Simulation summary

Crystal	Symmetry	Case	Method	Remark	Result	lab value
Al4Hf3C6	R-3m	neutral O interstitial, 52-atom cell	PBEsol	-	largest displacement of a host atom 0.279 Å	-
Pb3S2Se4Ta3	P321	-	PBE	doubtful	near-Fermi-level density of states (DOS, window half-width ≈ 0.4 eV) 0.358 states/eV per atom	-
Ir	-	slab model of the (001) surface, t ≈ 10 Å, outermost Ir atoms replaced with Pt	PBEsol	-	work function 5.66 eV	-
BiSbTe3	C2/m	2D sheet, 2L	MACE-MPA-0+D3(BJ) (machine-learned potential)	-	energy of cleavage 0.49 J/m²	-
Hf2ZrSnO8	Pmmm	neutral Hf vacancy (site 2 of 2), 24-atom cell, from the pure elements	PBEsol	-	energy of formation 17.97 eV	-
ordered Ba0.5Sr0.5TiO3	Cm	neutral vacancy on the Ti sublattice (V(Ti)) (site 1 of 2), 30-site supercell	LDA	-	total spin magnetic moment of the cell 3.998 μ_B; maximum local spin moment 0.452 μ_B	-
ordered In0.6Al0.4P0.6As0.4(010) slab	Cm	4.1 Å thick film	PBEsol	-	CBM depth below vacuum 3.73 eV	-
ordered WSe1.5S0.5	Cm	2D sheet, layer number N = 1	rev-vdW-DF2	-	E_vac − E_VBM 5.43 eV	-
TiPtSe2Te2	P3m1	Bi substituting for Te (site 2 of 4), 25% Bi	PBE+D3(BJ)	-	near-Fermi-level density of states (DOS, window half-width ≈ 0.4 eV) 0.461 states/eV per atom	-
Li2NbO6Sb(11-20) slab	R-3	7.7 Å thick film	PBEsol	-	⟨d_NN⟩ 1.911 Å; distance between the top and bottom atomic planes of the slab 7.035 Å; minimum nearest-neighbour distance 1.764 Å	-
LaTaO4	I-4m2	-	PBEsol	-	volume 16.0 Å³/atom	LaTaO4 (Cmc21): volume 13.63 Å³/atom (diffraction)
hcp Al(10-11) slab	P63/mmc	10.9 Å thick film	LDA	doubtful: it includes the strain energy of another functional's geometry	surface energy σ 1.03 J/m²	Al (Fm-3m): mean surface energy 1.14 J/m² (at 23-32% of melting temperature, possibly oxidized surface, void annealing)